DFT results

| Compound | Symmetry | Case | Functional | Theoretical band gap [eV] | observed |
|---|---|---|---|---|---|
| MgZnGeO4 | Imma | - | LDA | 2.1 | - |
| Ni2AuSn2 | P3m1 | pressure: 9 GPa | PBEsol | 0.0 | - |
| MgNiPtZn | F-43m | constrained to the MgIrPtZn lattice | SCAN | 0.0 | - |
| CsKH2S2 | Pm | +2% biaxial strain parallel to (100) | evGW@r2SCAN | 6.3 | - |
| Ga2Al2P3Sb | C2 | pressure: 3 GPa | r²SCAN | 1.3 | - |
| titanium digermanide | Fddd | constrained to the TiSi2 lattice | r²SCAN | 0.0 | unstrained TiGe2 (Fddd): band gap = 0 eV (metallic, no gap) |
| Ga3PSb2 | Imm2 | - | r2SCAN+D3(BJ) | 0.5 | - |
| VGaF6 | R-3 | - | WC | 0.2 | - |
| Zn2SSe | R3m | - | PBEsol+U | 1.8 | - |
| AgCuHgSnS4 | I-4 | +0.5% biaxial strain parallel to (100) | r²SCAN | 0.0 | - |
| TiWMoIr | F-43m | - | HSE06 | 0.0 | - |
| TiSTe | P-3m1 | - | optB88-vdW | 0.0 | - |
| Ti3Ru | P4/mmm | - | HSE06 | 0.0 | - |
| HfTa2 | P-62m | - | HSE06 | 0.0 | - |
| CS14 | R-3m | pressure: 4.5 GPa | BEEF-vdW | 2.4 | - |
| Sr2CaZn3 | P4/mmm | - | BLYP | 0.0 | - |
| BeGeN2 | I-42d | - | DD-PBE0 | 4.7 | BeGeN2 (Pmc21): band gap = 4.9 eV (powder, diffuse reflectance) |
| NbMoN | P4/nmm | - | MS-B86bl | 0.0 | - |
| TiHfSSe3 | P3m1 | pressure: 0.5 GPa | LAK | 0.2 | - |
| strontium molybdate | Cmcm | - | HSE06 | 5.4 | - |
| ZrVNb2N4 | Pmm2 | - | r²SCAN | 0.0 | - |
| Ti3Ir2In3 | P-62m | - | HSE06 | 0.0 | - |
| Cd4S3Se | Cm | - | r2SCAN+D3(BJ) | 1.4 | - |
| NaPN2 | I-42d | constrained to the CuPN2 lattice | HSE06 | 5.6 | - |
| ZnTi | P4/nmm | - | LAK | 0.0 | - |
| MgScAuPt | P4mm | constrained to the MgScIrPt lattice | WC+SOC | 0.0 | - |
| PdTl2F6 | Fm-3m | - | TASK | 2.2 | - |
| Ga7Sb5As2 | R3m | pressure: 2 GPa | PBE0+SOC | 0.6 | - |
| Cs2B2ZrO6 | R-3m | - | HSE06 | 5.2 | - |
| In5P4As | R3m | - | B1WC | 1.0 | - |
| KLaTi2O6 | C2/m | uniaxial strain ε = -2% along [010] | PBEsol+DMFT | 4.8 | - |
| MgPb2SSe2 | Cmc21 | constrained to the MgHg2SSe2 lattice | HISS | 0.5 | - |